Simulation summary

Crystal  Space group  Case  Method  Result  experiment
orthorhombic Co3CaSi2  Imma  -  r²SCAN  net spin moment 0.0 Bohr magnetons per atom  -
monoclinic HgCu2SiSe2S2  C2  -  r²SCAN  volume 21 A^3/atom  -
TaRu3  Pm-3m  -  r²SCAN  shear modulus 137 GPa; E-modulus 358 GPa  -
TiVW2  Fm-3m  -  r²SCAN  volume 15 A^3/atom  -
NbZn2Al  P4/mmm  -  r²SCAN  computed electronic band gap 0.0 eV  -
alpha-cristobalite GaPO4  -  -  HSE  computed smallest valence-to-conduction band separation at the same k-point 6.63 eV  GaPO4 (P3121): band gap 7.1 eV
Al2PN  I-42d  -  r²SCAN  calculated density 2.80 g/cc; atomisation energy per atom 4.83 eV per atom  -
tetragonal Ca2Cs3Cl7  I4/mmm  -  r²SCAN  net spin moment 0.0 Bohr magnetons per atom  -
hexagonal CoFe4Th  P-6m2  -  r²SCAN  E_form 0.0 eV per atom  -
Li6RhIn  Amm2  -  r²SCAN  computed electronic band gap 0.0 eV  -
Li4Sr3Ge2N6  C2/m  (001) surface  r²SCAN  γ_surf 1.0 J/m2  -
orthorhombic AlYTe3  Cmc21  -  HSE  computed smallest valence-to-conduction band separation at the same k-point 1.60 eV  -
monoclinic Ag2SiS3  P21/c  -  r2SCAN+rVV10  bulk modulus B 47 GPa  -
rhombohedral Al2Sr3O6  R-3  -  r²SCAN  volume 15 A^3/atom  -
CaAgAsO4  Cmcm  -  r²SCAN  volume 14 A^3/atom  -
hexagonal Cu2Nb  P6/mmm  -  r²SCAN  volume 13 A^3/atom  -